First-principles data

Compound & Symmetry & System & Theory & Remark & Result & observed \\
\hline
Bi2SbS2 & C2/m, no. 12 & +1.5% biaxial strain in the (001) plane & HSE06 & - & calculated E_gap 0.73 eV & - \\
CdHf2Mo & P4/mmm & - & PBEsol & without LO-TO splitting & highest phonon wavenumber at q = 0 (without LO–TO splitting) 197 cm-1 & - \\
Sr3Mg2P4 & C2/m, no. 12 & +2% biaxial strain in the (100) plane & r2SCAN & doubtful: the gap is so narrow that the bands may be crossed or inverted & calculated min. direct gap 0.155 eV & - \\
nitrogen & C2/m, no. 12 & at 1.5 GPa & HSE06+D3 & - & calculated min. direct gap 9.355 eV & N2 (Pa-3): optical gap = 8.5 eV (film, 6 K, VUV absorption) \\
In4Al2NAs5 & Pm, no. 6 & - & r2SCAN & - & cell volume per atom 24.1 A^3/atom & - \\
CuAg3 & Pm-3m, no. 221 & - & LDA & - & cell volume per atom 14.9 A^3/atom & - \\
TlRuCrO6 & P-31m, no. 162 & - & PBEsol & doubtful & configurational energy (P312 ordering taken as zero) -6.526 meV per atom & - \\
ErPdAs2 & P4/nmm, no. 129 & - & PBEsol & not the ground state & formation energy from the elements -0.88 eV atom⁻¹ & - \\
CaZnPH & P63mc, no. 186 & - & SevenNet-l3i5 (machine-learned potential) & - & elastic modulus C44 34.32 GPa; ν_H 0.261; aggregate compressional wave velocity V_P 5.739 km s⁻¹; isotropic aggregate V_S 3.262 km s⁻¹; Debye temperature (elastic) 419.4 K & - \\
ordered ScAs0.5Sb0.5 & R-3m, no. 166 & - & SevenNet-l3i5 (machine-learned potential) & - & configurational energy (P4/mmm ordering taken as zero) -51.19 meV per atom & - \\
Mn6NO & R-3 & - & SevenNet-l3i5 (machine-learned potential) & not the ground state & elastic modulus C44 130.4 GPa; ν_H 0.234; aggregate compressional wave velocity V_P 6.822 km s⁻¹; isotropic aggregate V_S 4.022 km s⁻¹; Debye temperature (elastic) 584.7 K & - \\
Li2SnI4 & P-1, no. 2 & P-1 order & PET-OMAD-S+D3(BJ) (machine-learned potential) & - & Hill shear modulus 10.78 GPa; modulus of elasticity (Hill average) 27.72 GPa; highest Gamma-point phonon wavenumber of the calculated cell 282.1 cm-1; configurational energy (C2/m ordering taken as zero) -8.224 meV per atom; ν_H 0.286; aggregate compressional wave velocity V_P 2.647 km s⁻¹ & - \\
C8H26Al2N4 & P-1, no. 2 & +1% biaxial strain in the (001) plane & r2SCANh & - & calculated E_gap 4.85 eV & - \\
FeNiHf2O6 & R3, no. 146 & - & r2SCAN & doubtful: two programs disagree under PBEsol & k (193 nm) 0.886 & - \\
Mg2Pt2ZnIn & P-4m2, no. 115 & - & r2SCAN & - & formation energy from the elements -0.60 eV atom⁻¹ & - \\
Mg2Zn3SeSTe3 & C2221, no. 20 & - & HSE06 & - & electron band mass 0.17 m_e & - \\
Sc2TiIn & P4/mmm & - & PET-OMat-S (machine-learned potential) & - & cell volume per atom 21.7 A^3/atom & - \\
Y2Pt2In & P4/mbm, no. 127 & +3% biaxial strain in the (001) plane, other dimensions held & SevenNet-l3i5 (machine-learned potential) & - & total energy per atom referenced to zero strain 24.25 meV per atom; average in-plane stress (σ_xx + σ_yy)/2 (tensile > 0) 5.379 GPa & - \\
SrTlAlSe4 & P4/nbm, no. 125 & - & HSE06 & - & calculated E_gap 1.26 eV & - \\
Li3Ba2SrAsSb2 & Amm2 & - & r2SCAN & - & electron band mass 0.37 m_e & - \\
PbZnTe2 & P4/mmm, no. 123 & - & LDA & - & electronic density of states near the Fermi level (within about 0.2 eV) 0.422 states/eV per atom & - \\
NaLiSn4Cl10 & I422 & at 6 GPa & PBEsol & - & calculated min. direct gap 2.428 eV & - \\
HfWCSi & R3m & - & SevenNet-l3i5 (machine-learned potential) & - & formation energy from the elements -0.46 eV atom⁻¹ & - \\
Hg2ZnSeTe2 & P3m1, no. 156 & - & r2SCAN & - & unit-cell edge length a 4.437 Å; unit-cell edge length c 10.98 Å; calculated density 7.102 g/cc; nearest-neighbor distance averaged over all atoms 2.696 Å; minimum first-shell distance around Hg 2.667 Å; maximum distance from Hg to its first-shell neighbors 2.801 Å & - \\